## Hf2Zr2GeSi (space group No. 5)
hybrid DFT (HSE06) results
density of states within about 0.4 eV of the Fermi energy: 0.366 states/eV per atom
frequency of the highest optical mode at Γ in the computed cell: 329.7 cm⁻¹
mixing enthalpy with respect to I422 Hf4GeSi and I422 Zr4GeSi: 0.469 meV/atom

## Cu2Sb-type MnGeAl (space group No. 129)
DFT (r2SCAN) results
density of states within about 0.2 eV of the Fermi energy: 0.544 states/eV per atom

## ScW2Si2 (space group No. 127)
PET-MAD-S 1.6 (machine-learned potential) results
polycrystalline shear modulus in the Voigt-Reuss-Hill approximation: 106.8 GPa
aggregate Young's modulus Y (VRH): 271.3 GPa
elastic tensor component C11: 316.2 GPa
elastic tensor component C12: 95.25 GPa
elastic tensor component C13: 154.8 GPa
elastic tensor component C33: 347.4 GPa

## VCo (space group No. 221)
hybrid DFT (HSE06) results
density of states within about 0.2 eV of the Fermi energy: 0.231 states/eV per atom
spin polarisation near the Fermi level: 65.24 %
maximum site-projected spin moment: 1.853 Bohr magnetons

## hexagonal LiO (space group P63/mmc), +1% biaxial strain in the (11-20) plane
DFT (r2SCAN) results
remark: without LO-TO splitting
maximum zone-center phonon frequency (no LO-TO splitting): 830 cm⁻¹
expt.: unstrained LiO (P63/mmc): highest zone-centre phonon = 790 cm⁻¹ (powder, Raman)

## Mg3Rh4Al (space group No. 123)
PET-OMat-S (machine-learned potential) results
ΔHf: -0.63 eV per atom

## Sc2SnSb (space group No. 166)
SevenNet-0 (machine-learned potential) results
remark: doubtful: it relaxed to a cell whose proportions differ from the given one's by over 8%
lowest optical phonon frequency at Γ (imaginary shown as negative): 91.91 cm⁻¹

## CaPb2SnTe4 (space group P2/m), +2.4% uniaxial strain along [001]
hybrid DFT (HSE06) results
theoretical VBM–CBM gap: 0.84 eV

## HfMo2N2 (space group No. 71), at the lattice parameters of HfTi2N2
DFT (r2SCAN) results
theoretical VBM–CBM gap: 0.00 eV

## NbRu2CN2 (space group No. 38)
optB86b-vdW results
remark: doubtful: it includes the strain energy of another functional's geometry
ΔHf: -0.10 eV per atom

## CaZn2Ag2 (space group No. 139)
DFT-PBEsol results
remark: without LO-TO splitting
maximum zone-center phonon frequency (no LO-TO splitting): 217 cm⁻¹

## BaSr2Mg (space group No. 225)
DFT-PBEsol results
theoretical VBM–CBM gap: 0.00 eV

## Mg2OS (space group No. 59)
DFT-PBEsol results
ΔHf: -2.10 eV per atom

## CuAlSTe (space group No. 24)
OFR2 results
V/N: 22.2 Å3/atom

## VPtGa (space group No. 189)
MACE-MPA-0 (machine-learned potential) results
elastic tensor component C44: 56.00 GPa
Poisson's ratio (Hill): 0.330
longitudinal wave velocity of the polycrystalline aggregate: 4.296 km/s
shear sound speed (polycrystalline): 2.164 km/s
ΘD (elastic): 294.7 K

## AgNiSb2 (space group P-3m1)
DFT-PBEsol results
lowest optical phonon frequency at Γ (imaginary shown as negative): 93.36 cm⁻¹
basal-plane resistivity due to electron-phonon scattering at 300 K: 8.747 μΩ-cm
c-axis resistivity due to electron-phonon scattering at 300 K: 17.07 μΩ-cm
electron-phonon interaction constant lambda: 0.295
mean free path of electrons at 300 K: 13.40 nm

## Sc6WO12 (space group No. 148)
DD-RSH-CAM results
theoretical Eg^dir: 5.801 eV

## SrCaN4 (space group No. 5)
hybrid DFT (HSE06) results
lowest optical phonon frequency at Γ (imaginary shown as negative): 129.0 cm⁻¹

## CdSe (space group No. 136)
GAM results
remark: doubtful
⟨ε∞⟩: 7.550
directionally averaged long-wavelength refractive index: 2.748
expt.: CdSe (P63mc): electronic permittivity = 5.8 (optical dielectric constant), refractive index = 2.5 (infrared transparency range)

## SnSi3O8 (space group No. 65), at the lattice parameters of GeSi3O8
DFT (r2SCAN) results
theoretical Eg^dir: 5.468 eV

## MgZnSi2P4 (space group Cm)
r²SCAN+rVV10 results
remark: doubtful
direction-averaged hole mass mh (harmonic mean): 0.551 m₀

## PbB2SnO6 (space group No. 148), +2% strain applied along the [0001] axis
PET-OMAD-S (machine-learned potential) results
V/N: 12.2 Å3/atom

## Ga2SeI4 (space group I4/mmm)
DFT-PBEsol results
direction-averaged hole mass mh (harmonic mean): 0.427 m₀

## SiGe (space group No. 156)
r²SCAN0 results
theoretical Eg^dir: 1.979 eV

## SbNbO4 (space group No. 36), +1.6% (001) biaxial strain
hybrid DFT (HSE06) results
remark: without LO-TO splitting
maximum zone-center phonon frequency (no LO-TO splitting): 898 cm⁻¹

## SrScAlTeSe3 (space group Aem2)
DFT (r2SCAN) results
remark: doubtful
me*: 0.87 m₀

## GaAl4Sb3As2 (space group No. 160)
MN12-SX results
theoretical VBM–CBM gap: 0.56 eV

## InGa3BSb5 (space group R3m)
BLYP results
V/N: 30.9 Å3/atom

## CaZnPb (space group No. 186), at 0.5 gigapascals
DFT (LDA) results
density of states within about 0.2 eV of the Fermi energy: 0.116 states/eV per atom

## LaAgPt2Zn2 (space group Cccm)
vdW-DF3-opt1 results
ΔHf: -0.62 eV per atom

## epsilon-FeSi (space group P213)
hybrid DFT (HSE06) results
lowest optical phonon frequency at Γ (imaginary shown as negative): 256.2 cm⁻¹

## Au2Al (space group No. 225)
MACE-MPA-0 (machine-learned potential) results
V/N: 19.0 Å3/atom